DFT (LDA) gives PbAl2ZrO6 [P4/mmm] a computed direct gap Eg,dir of 2.647 eV.
DFT-HSE06 predicts that GeSi2O6 [C222] (3 GPa) has a computed direct gap Eg,dir of 6.697 eV.
WC gives ordered SrZr0.5Ti0.5O3 [P4/mmm] a computed direct gap Eg,dir of 2.095 eV.
Measurements on unstrained ScCuS2 (P3m1) find a smallest direct gap of 2.3 eV (optical absorption). PBEsol0 gives ScCuS2 [P3m1] (uniaxial strain ε = -1.6% along [0001]) a computed direct gap Eg,dir of 3.327 eV.
As measured, ZrO2 (tetragonal, P42/nmc) has a smallest direct gap of 5.87 eV (film, nanostructure, 5 nm layers in Al2O3 nanolaminate, Al2O3 absorption subtracted, optical transmission and reflection). DFT-HSE06 predicts that zirconium oxide [P42/nmc] has a computed direct gap Eg,dir of 5.839 eV.
DFT-PBE predicts that Be3ZnO4 [I-42m] (under biaxial strain of +1.5% in the (001) plane, other dimensions fixed) has a computed direct gap Eg,dir of 4.314 eV.
DFT (LDA) gives Sc2InN3 [Immm] (+6.75% shear, axes [100] and [010]) a computed direct gap Eg,dir of 1.495 eV.
DFT-r2SCAN predicts that an atomically thin sheet of PtZrTiS6 has a computed direct gap Eg,dir of 1.433 eV.
HSE06@PBE predicts that ordered Ba0.5Ca0.5FCl [R-3m] has a computed direct gap Eg,dir of 5.363 eV.
DFT-HSE06 gives CdI2-type MgI2 [P-3m1] a computed direct gap Eg,dir of 4.776 eV.
As measured, SrTiO3 (cubic perovskite) has a smallest direct gap of 3.75 eV (Γ-Γ). PBE0 predicts that strontium titanium oxide [P4mm] has a computed direct gap Eg,dir of 4.468 eV.
GFN1-xTB (tight binding) predicts that ordered W0.5Mo0.5S0.5Se1.5 [P3m1] (biaxially strained by -1.5% in the (0001) plane) has a computed direct gap Eg,dir of 1.173 eV.